[r2SCANh] spinel zinc gallate: computed direct band gap = 4.41 eV, ρ_calc = 6.24 g/cc, E_compound − E_competing phases = -55 meV per atom [observed: density 6.1544 g/cm³]
[HSE06] Br1 Ir1 Se1 (No. 12): computed band-gap energy = 1.8 eV
[r2SCAN+U] Fe1 O6 Sb1 Ti1 (No. 146): compression modulus = 156 GPa
[PBEsol] Bi1 Mn1 O5 V1 (No. 2): computed band-gap energy = 0.9 eV [observed: band gap 1.8 eV (powder, diffuse reflectance)]
[PBEsol+DMFT at 600 K, paramagnetic] Cl5 Cs2 Mn1 (No. 123), double counting: following, kelvin: 600: DMFT band gap in the paramagnetic phase = 0.5 eV, largest long-lived local moment along one axis in paramagnetic DMFT = 4.1 μB, largest equal-time local moment along one axis in DMFT = 4.16 μB
[HSEsol] Bi3 Cs1 Mg4 (No. 123): V/N = 33 Å3/atom
[r²SCAN] Rb2BeO2 (Ibam): computed band-gap energy = 2.8 eV
[r²SCAN] potassium tetraselenotungstate (No. 227): magnetic moment = 0.0 Bohr magnetons per atom
[r2SCAN+U] TiO2 (P-31m), no spin: formation energy = -3.2 eV/atom [observed: TiO2 (TiO2 type): formation enthalpy -945 kJ/mol]
[r2SCAN+rVV10] CsCrCl3 (C2/c): computed direct band gap = 1.13 eV
[PBEsol+DMFT at 600 K, paramagnetic] Ge1 Mn1 O6 Ti2 (No. 146): largest equal-time local moment along one axis in DMFT = 4.86 μB, largest long-lived local moment along one axis in paramagnetic DMFT = 4.8 μB
[r²SCAN] Fe1 Mn1 Si1 Ti1 (No. 216): magnetic moment = 0.2 Bohr magnetons per atom
[PBE] K1 O2 Sb1 (No. 15): magnetic moment = 0.0 Bohr magnetons per atom
[r²SCAN] potassium plumbate (No. 193): computed direct band gap = 1.78 eV
[HSE06] Ba2 Cd1 O6 W1 (No. 148): computed band-gap energy = 4.7 eV
[r²SCAN] FLiBe (No. 8): V/N = 9 Å3/atom [observed: Li2BeF4 (R-3): volume 10.82 Å³/atom (diffraction)]
[r²SCAN] beryllium nitride (No. 224): computed band-gap energy = 3.0 eV [observed: Be3N2 (Ia-3): band gap 3.8 eV (film, ellipsometry)]
[DD-r2SCANH with spin-orbit coupling] LuYAl2O6 (P21/m): DD-r2SCANH minimum direct gap minus fundamental gap = 0.05 eV
[r2SCAN+rVV10] Br1 F1 V1 (No. 166): ρ_calc = 4.66 g/cc, E_compound − E_competing phases = 156 meV per atom, energy of cohesion = 4.45 eV/atom
[r2SCAN+rVV10] chromium(II) sulfide (No. 225): ρ_calc = 4.39 g/cc, E_compound − E_competing phases = 2 meV per atom, energy of cohesion = 4.32 eV/atom, DOS at the Fermi level = 0.37 per eV per atom [observed: CrS (phase not stated): density 3.97 g/cm³ (powder), cohesive energy 824 kJ/mol, or 4.27 eV per atom (heats of formation)]
[PBE] Sr2BN2Cl (R-3m): formation energy = -1.5 eV/atom
[r2SCAN+rVV10] As1 Os3 Re1 Si3 (No. 146): compression modulus = 213 GPa
[r2SCAN+U] Cr4 F11 (No. 15): formation energy = -2.9 eV/atom
[DD-RSH-CAM with spin-orbit coupling] rhombohedral lanthanum gallate (No. 167): computed band-gap energy = 6.5 eV [observed: LaGaO3 (Pnma): band gap 4.4 eV]